ScB2 (space group Cmcm) by r2SCAN meta-GGA => volume 11.9 Å3/atom; vs lab value: ScB2 (P6/mmm): volume 10.08 Å³/atom (diffraction)
VNbO4 (space group Cmm2, orthorhombic), spins parallel by DFT-LDA => volume 10.5 Å3/atom
bismuth oxytelluride (space group I4/mmm, tetragonal) by PET-OMAD-S (machine-learned potential) => volume 19.8 Å3/atom
Sc2Cr2CSi2 (space group C2/m, monoclinic) by r2SCAN meta-GGA => volume 14.2 Å3/atom
NbVO5 (space group P4/nmm, tetragonal), +1% uniaxial strain along [001] by r2SCAN meta-GGA => volume 13.5 Å3/atom
Ta2MoTe6 (space group C2/m) by r2SCAN+rVV10 => volume 27.1 Å3/atom
C18H15NO2 (space group P21, monoclinic) by rVV10 (remark: doubtful: the cell isn't fully relaxed) => volume 9.2 Å3/atom; vs lab value: volume 9.53 Å³/atom (193 K, diffraction)
lithium hexafluorotantalate (space group P42/mcm, tetragonal) by r2SCAN meta-GGA => volume 12.0 Å3/atom